We ran RPBE on cubic Yb (Fm-3m, no. 225) and found that its a-axis lattice constant is 5.364 Å. Measurements on it find a = 5.46 Å (fcc, 298 K).
When rock salt CaS is calculated with rev-vdW-DF2, the a-axis lattice constant is 5.660 Å. In experiments on CaS (Fm-3m), a = 5.69 Å (powder, X-ray diffraction).
When orthorhombic Rh2Si (Pnma, no. 62) is calculated with BLYP, the a-axis lattice constant is 5.803 Å, the cell parameter along the b axis is 4.002 Å and the lattice parameter c is 7.370 Å. Experimentally, it has a = 5.41, b = 3.93, c = 7.38 Å (X-ray diffraction, on the paper's own axes).
We ran revPBE on In (I4/mmm) and found that its a-axis lattice constant is 3.372 Å and its lattice parameter c is 4.999 Å. In experiments on it, a = 3.253, c = 4.947 Å (In type, tI2, 298 K).
We ran r2SCAN meta-GGA on orthorhombic LaFeO3 and found that its a-axis lattice constant is 5.611 Å, its cell parameter along the b axis is 7.881 Å and its lattice parameter c is 5.561 Å. Measurements on it find a = 5.566, b = 7.854, c = 5.555 Å (orthorhombic perovskite, 300 K, Pnma setting, powder XRD, on the paper's own axes).
When rock salt YbAs is calculated with GGA-PBEsol, the a-axis lattice constant is 5.696 Å. Experiment gives YbAs (Fm-3m) a = 5.698 Å (diffraction).
When antifluorite K2O is calculated with RPBE, the a-axis lattice constant is 6.645 Å. In the lab, K2O (Fm-3m) shows a = 6.41 Å (C1).
We ran vdW-DF3-opt2 on hcp Cd and found that its a-axis lattice constant is 2.970 Å and its lattice parameter c is 5.702 Å. Measurements on it find a = 2.979, c = 5.619 Å (hexagonal).
When Na5Al3F14 (P4/mnc) is calculated with optB88-vdW, the a-axis lattice constant is 7.011 Å and the lattice parameter c is 10.439 Å. In experiments on Na5Al3F14 (P4/mnc), a = 7.01, c = 10.41 Å (chiolite).
We ran PBE0 on cubic EuF2 (Fm-3m, no. 225) and found that its a-axis lattice constant is 5.856 Å. In the lab, it shows a = 5.808 Å (fluorite type (C1)).
We ran B3LYP on orthorhombic Fe2TiO4 (Imma, no. 74) and found that its a-axis lattice constant is 5.924 Å, its cell parameter along the b axis is 6.001 Å and its lattice parameter c is 8.933 Å.
When tetragonal Cu2ZnGeSe4 (I-4, no. 82) is calculated with GGA-PBEsol, the a-axis lattice constant is 5.561 Å and the lattice parameter c is 11.066 Å. In experiments on it, a = 5.61 Å (X-ray diffraction).
When monoclinic Rb2Zn3(SeO3)4 (P21/c, no. 14) is calculated with rVV10, the a-axis lattice constant is 14.433 Å, the cell parameter along the b axis is 6.933 Å, the lattice parameter c is 14.738 Å and the ∠(a, c) is 93.64 °.
When monoclinic Zn2MoO4(TeO3) (P21, no. 4) is calculated with PBE0, the a-axis lattice constant is 5.166 Å, the cell parameter along the b axis is 8.617 Å, the lattice parameter c is 7.323 Å and the ∠(a, c) is 100.56 °.
When ZrCl4 (P2/c) is calculated with RPBE (remark: it relaxed far from the starting structure), the a-axis lattice constant is 7.488 Å, the cell parameter along the b axis is 8.881 Å, the lattice parameter c is 6.488 Å and the ∠(a, c) is 106.66 °. In the lab, it shows a = 6.361, b = 7.407, c = 6.256 Å (X-ray diffraction, on the paper's own axes).
We ran B3LYP on monoclinic NdPO4 (P21/c, no. 14) and found that its a-axis lattice constant is 6.481 Å, its cell parameter along the b axis is 7.046 Å, its lattice parameter c is 8.206 Å and its ∠(a, c) is 125.89 °. Experimentally, it has b = 6.95 Å (diffraction, on the paper's own axes).